Computed values

According to MACE-MPA-0 (machine-learned potential), orthorhombic PrIrPt intermetallic (space group Imma) has a volume per atom of 19.7 Å³ per atom.
According to r2SCAN meta-GGA, monoclinic ordered InBr0.5Cl0.5 (space group Pm) has a volume per atom of 31.1 Å³ per atom.
According to r2SCAN+rVV10, orthorhombic antimony selenide has a volume per atom of 27.8 Å³ per atom. Measurements on it find a volume of 26.92 Å³/atom (diffraction).
At the PET-OMat-S (machine-learned potential) level, tetragonal MgYScPt2 intermetallic (space group I-4m2) ((001) biaxial strain, ε = +1%) shows a volume per atom of 21.2 Å³ per atom.
At the DFT-LDA level, cubic Zr2MoAu intermetallic (space group Fm-3m) shows a volume per atom of 18.2 Å³ per atom.
According to r2SCAN meta-GGA, tetragonal ordered Hf0.5Zr0.5TaV2Ge2 (space group I4mm) has a volume per atom of 15.8 Å³ per atom.
At the HSE06 hybrid DFT level, rhombohedral ordered In0.6Al0.4P0.4Sb0.6 (space group R3m) (uniaxial [1-100] strain of -1.5%) shows a volume per atom of 28.6 Å³ per atom.
At the r2SCAN meta-GGA level, tetragonal Ir2LaB2N (space group I4/mmm) (uniaxial [001] strain of +1.6%) shows a volume per atom of 12.9 Å³ per atom.
According to mBEEF, FeIr2Rh (space group I-4m2) (at 4 GPa) has a volume per atom of 13.0 Å³ per atom.
According to r2SCAN meta-GGA, rhombohedral perovskite AlBiO3 ((11-20) biaxial strain, ε = +0.8%) has a volume per atom of 11.3 Å³ per atom.
At the DFT (PBEsol) level, orthorhombic ordered Sc0.2Ga0.6In0.2N (space group Imm2) shows a volume per atom of 10.5 Å³ per atom.
At the rVV10 level, trigonal ordered ZrS1.5Te0.5 (space group P3m1) shows a volume per atom of 25.1 Å³ per atom.
According to SOGGA, orthorhombic Zn2Pt2IrNiTa2 (space group C222) ((001) biaxial strain, ε = -1.6%) has a volume per atom of 14.1 Å³ per atom.
At the PET-MAD-S 1.6 (machine-learned potential) level, orthorhombic HgAu2SiSe2Te2 (space group Fmm2) shows a volume per atom of 28.2 Å³ per atom.
At the r2SCAN+rVV10 level, monoclinic AlSe2 (aluminum selenide) (space group C2/m) shows a volume per atom of 22.4 Å³ per atom.
At the HSE06 hybrid DFT level, tetragonal WCs2OCl5 (space group I4mm) shows a volume per atom of 31.3 Å³ per atom.